First-principles data

compound, symmetry, case, functional, remark, result, observed
Rb3Cs3TeSe5, "P31m, No. 157", 1 + 1 superlattice, rMGGAC, -, median energy of the optical transitions 6.710 eV, -
Pb2Bi2S5, -, "sheet, two layers, parallel, S over a deeper S", sX-LDA, "doubtful: the run may have ended in a false, metastable or unconverged electronic or spin state", ionization energy 6.5 eV, -
Ga2NiCo, "P4/mmm, No. 123", 4 + 4 superlattice, HSE06 hybrid DFT, -, calculated band gap 0.0 eV, -
AlGaN2, P3m1, 3 + 3 superlattice, DFT (PBEsol), -, mean electron mass 0.25 m_e, -
ZrSeHBr, R3m, -, rev-vdW-DF2, -, mean electron mass 0.70 m_e, -
NiFeTa3, "Cmme, No. 67", 2 + 2 superlattice, DFT (PBEsol), -, density 14.67 g/cm³; mean distance to the nearest neighbour 2.602 Å; lattice constant a 4.412 Å; lattice constant b 15.24 Å; lattice constant c 8.851 Å; mean distance from Ni to its 9 nearest neighbours 2.592 Å, -
Al3Hf2, "Fdd2, No. 43", -, r2SCAN meta-GGA, -, density 8.127 g/cm³; mean distance to the nearest neighbour 2.709 Å; lattice constant a 9.479 Å; lattice constant b 13.75 Å; lattice constant c 5.494 Å; mean distance from Hf to its 13 nearest neighbours 3.059 Å, "density 8.036 g/cm³ (X-ray), a = 9.529, b = 13.763, c = 5.522 Å (on the paper's own axes)"
TaIr2, Cmmm, -, PET-OMat-S (machine-learned potential), -, energy of formation -0.6 eV/atom, -